Calculated properties

We ran PBEsol on the (100) surface plane of PdTa3 (Cmmm, No. 65) (10.3 Å film) and found that its γ_surf is 2.83 J/m^2.

We ran HSE06 on AlZr2C (R-3m, No. 166) and found that its theoretical Eg is 0.00 eV.

We ran PBEsol on a neutral Cd vacancy in Cd2HgZnS4 (Pmm2) (32-atom cell, from the pure elements) and found that its defect formation enthalpy ΔHf is 3.65 eV.

When PdNi2Sn4 (R-3m) is calculated with r2SCAN, the E_form is -0.26 eV per atom.

When the (100) surface plane of AgPd2Sr2 (P4/mbm, No. 127) (14.8 Å film) is calculated with r2SCAN, the γ_surf is 0.76 J/m^2.

We ran HSE06 on the (010) surface plane of SnCuSbSe3 (P2_1/m, No. 11) (6.0 Å film) and found that its theoretical Eg is 1.25 eV.

When Ga2Al5GeSb8 (C2) (middle pair) is calculated with HSE06 (remark: doubtful: it includes the strain energy of another functional's geometry), the binding energy Eb of the defect pair (negative for attraction) is -0.017 eV.

Experiment gives IrTi (P4/mmm) a volume of 15.21 Å³/atom (diffraction). When IrTi (Cmcm, No. 63) is calculated with PBEsol, the volume is 14.6 Å³ per atom.

We ran PBEsol on Zr4CS (P2/m, No. 10) and found that its volume is 18.3 Å³ per atom.

We ran PBEsol on N replacing O in SnCrO2 (R-3m, No. 166) (1 in 14) and found that its mean density of states in a window of roughly ±0.4 eV centred on EF is 0.300 states/eV per atom, its spin polarization P close to the Fermi level is 62.78 % and its maximum local spin moment is 2.524 Bohr magnetons.

We ran HSE06 on the (010) surface plane of IrTiSc (Pnma, No. 62) (8.6 Å film) and found that its workfunction is 3.80 eV.

When Ti8Si2CN3 (Cm) is calculated with vdW-DF3-opt2 (remark: doubtful: it includes the strain energy of another functional's geometry), the E_form is -1.32 eV per atom.